Calculated properties

Calculations on FeGa$_2$BiO$_6$ (R3) (cell parameters taken from BiIn$_2$FeO$_6$) with PBEsol+SOC yield a magnetization M of 0.50 μB per atom.
Calculations on 1T-platinum diselenide (P$\bar{3}$m1) (+2.25% [1$\bar{1}$00]/[11$\bar{2}$0] shear strain) with DFT-LDA yield an electronic density of states near the Fermi level (within about 0.2 eV) of 0.281 states/eV per atom, an average Fermi velocity of 4.501 10⁵ m/s, an energy relative to the unstrained structure of 1.908 meV atom⁻¹ and a shear stress component of 1.355 GPa.
In experiments on unstrained RuSc6Te2 (P-62m), a = 7.689, c = 3.835 Å (polycrystal, 1.5 K, neutron diffraction). Calculations on RuSc$_6$Te$_2$ (P$\bar{6}$2m) (-0.75% axial strain in the [1$\bar{1}$00] direction) with r2SCAN meta-GGA yield a cell length a of 7.724 Å, a c lattice constant of 3.844 Å, a ρ of 5.182 g/cm3, a mean nearest-neighbour distance of 2.828 Å, a shortest Sc–neighbor distance in the first coordination shell of 2.578 Å and a longest Sc bond length in the first coordination shell of 3.503 Å.
With HSE06 hybrid DFT, we obtain for CrCsSO$_6$ (P312) a magnetization M of 0.11 μB per atom.
Calculations on TaNbPt4 (P-3m1) with AM05 (remark: doubtful: it includes the strain energy of another functional's geometry) yield a ΔH$_f$ of -0.25 eV/atom.
With DFT (PBEsol), we obtain for IrErSi$_3$ (I4mm) (+0.8% axial strain in the [001] direction) a cell length a of 4.123 Å, a c lattice constant of 9.875 Å, a ρ of 8.779 g/cm3, a mean nearest-neighbour distance of 2.473 Å, a shortest Ir–neighbor distance in the first coordination shell of 2.323 Å and a longest Ir bond length in the first coordination shell of 2.347 Å.
With MACE-MPA-0 (machine-learned potential), we obtain for NbBiSr$_2$O$_6$ (C2/m) (cell parameters taken from Ba$_2$BiNbO$_6$) a K$_0$ of 97 GPa.
With PBEsol+DMFT, we obtain for TiGe2 (I4/mmm) a highest long-lived on-site d-electron moment in the paramagnetic (PM) phase of 0.211 μB, a largest unscreened (instantaneous) d-shell local moment of 1.648 μB and a quasiparticle mass enhancement factor m*/m$_b$ of 1.156.